DFT results

MgZnS2 (R3m), at the lattice parameters of MgZnSe2 by PBEsol => lowest optical-branch frequency at the BZ center (negative for an imaginary mode) 84.68 1/cm
zinc-blende GaAs (F-43m) by r2SCAN => calculated electronic band gap 0.94 eV; vs experiment: band gap 1.42 eV (zincblende, 300 K, spectroscopic ellipsometry)
La2ZnO2 (I4/mmm) by LDA => average DOS within approximately ±0.2 eV of the Fermi level 0.589 states/eV per atom
Pd9Al2In (Immm) by r2SCAN => average DOS within approximately ±0.4 eV of the Fermi level 0.480 states/eV per atom, largest normal-mode wavenumber at the simulation cell's Brillouin-zone center 230.7 1/cm
InTe (R3m), -3% (0001) biaxial strain by rev-vdW-DF2 => lowest optical-branch frequency at the BZ center (negative for an imaginary mode) 32.07 1/cm
MgIrCuAl (F-43m) by PBEsol => calculated electronic band gap 0.00 eV
ScInSb2S6 (R3m) by r2SCAN+rVV10 => calculated electronic band gap 0.82 eV
ZnGa2O4 (Cmcm) by HSE06 => calculated direct gap E_g,dir 3.925 eV
ZrTiSe2S4 (Pm) by HSE06+D3(BJ) => reciprocal of the direction-averaged inverse hole effective mass 0.399 m_0, excess enthalpy over a mechanical mixture of Pm ZrTiS6 and Pm ZrTiSe6 17.95 meV atom⁻¹
AuAgF6 (P312) by PBEsol => lowest optical-branch frequency at the BZ center (negative for an imaginary mode) 74.84 1/cm
Ba2AuO3 (Immm) by r2SCAN (remark: without LO-TO splitting) => top zone-centre optical mode 498 1/cm
NaAgYInI6 (R3), -2% biaxial strain in the (0001) plane by PBEsol => volume per atom 37.3 Å^3/atom
NbPtS2Se2 (P-3m1) by r2SCAN+D3(BJ) => lowest optical-branch frequency at the BZ center (negative for an imaginary mode) 28.45 1/cm
YCd2AsO6 (R3), at the lattice parameters of YCd2SbO6 by GAM => average electronic part of the relative permittivity 4.652, n_avg (long-wavelength limit, mean over directions) 2.157
PbZrO3 (P2_1/m), pressure: 16 GPa by PBEsol => static dielectric constant κ 23.8; vs experiment: PbZrO3 (Pbam) at ambient pressure: static permittivity 200 (ceramic, at 1 MHz)
2H-CuAlO2 (P63/mmc) by r2SCAN => volume per atom 9.9 Å^3/atom; vs experiment: volume 9.99 Å³/atom (diffraction)
NaAuBaTeSe (P2), under uniaxial strain of -1.6% in the [010] direction by PBEsol => calculated direct gap E_g,dir 2.117 eV
Y2Se3 (C2/m), -3% (001) biaxial strain by HSE06 => calculated direct gap E_g,dir 2.571 eV, strain energy 15.73 meV atom⁻¹, mean in-plane stress σ_∥ (positive = tensile) -3.038 GPa
VNb5N3 (Cm) by optB88-vdW (remark: doubtful: it includes the strain energy of another functional's geometry) => E_form -1.07 eV per atom
WO2 (Fm-3m), +1% biaxial strain in the (001) plane by r2SCAN => basal-plane resistivity scaling figure of merit (ρ_0λ) 6.878 10⁻¹⁶ Ω m², ρλ along the c-axis 5.286 10⁻¹⁶ Ω m², strain energy 0.395 meV atom⁻¹, mean in-plane stress σ_∥ (positive = tensile) 1.586 GPa
Mg2Pd3Sb (P-3m1), -1.2% biaxial strain in the (0001) plane by r2SCAN => lattice parameter along the a axis 4.492 Å, c 5.604 Å, ρ_calc 8.304 g/cm3, mean nearest-neighbour distance 2.748 Å, minimum distance from Mg to its nearest neighbors 2.744 Å, longest Mg bond length in the first coordination shell 3.217 Å
Ba2ScAuO6 (Fm-3m) by MACE-MPA-0 (machine-learned potential) => volume per atom 14.2 Å^3/atom
BaCaSe2 (P6_3/mmc) by DD-RSH-CAM => calculated electronic band gap 3.13 eV
Ru5Ni (P-6m2) by HSE06 (remark: doubtful: it includes the strain energy of another functional's geometry) => E_form 0.11 eV per atom
Pd2B (Pnnm), under uniaxial strain of +2% in the [001] direction by LDA => calculated electronic band gap 0.00 eV
SrLaNi2Sb2 (P-3m1) by HSE06 => volume per atom 24.5 Å^3/atom
W2RuCuAl8 (P312) by r2SCAN => ρ_calc 7.069 g/cm3, mean nearest-neighbour distance 2.694 Å, lattice parameter along the a axis 4.821 Å, c 8.733 Å, mean distance d_avg of the 12 nearest atoms from the Ru site 2.744 Å
TiRuAl (P-62m) by MACE-MPA-0 (machine-learned potential) => lowest optical-branch frequency at the BZ center (negative for an imaginary mode) 75.07 1/cm
Cd2Zn2S3Se (Pmm2) by WC => m_e* 0.11 m_0
MgBi2O6 (P4_2/mnm), +1% (001) biaxial strain by r2SCAN (remark: doubtful: the gap is so narrow that the bands may be crossed or inverted) => calculated electronic band gap 0.08 eV; vs experiment: unstrained MgBi2O6 (P42/mnm): optical gap 1.61 eV (diffuse reflectance)
BaScS2F (P4/mmm) by PBEsol => E_form -2.65 eV per atom
Ba5CaSr3Mg3 (Cmm2) by PBEsol => average DOS within approximately ±0.4 eV of the Fermi level 1.242 states/eV per atom, G_VRH 8.35 GPa, VRH-averaged elastic modulus E 20.78 GPa, largest normal-mode wavenumber at the simulation cell's Brillouin-zone center 168.8 1/cm, excess enthalpy over a mechanical mixture of P4/mmm Ba2SrMg and P4/mmm Ca2SrMg 3.561 meV atom⁻¹, VRH Poisson's ratio 0.244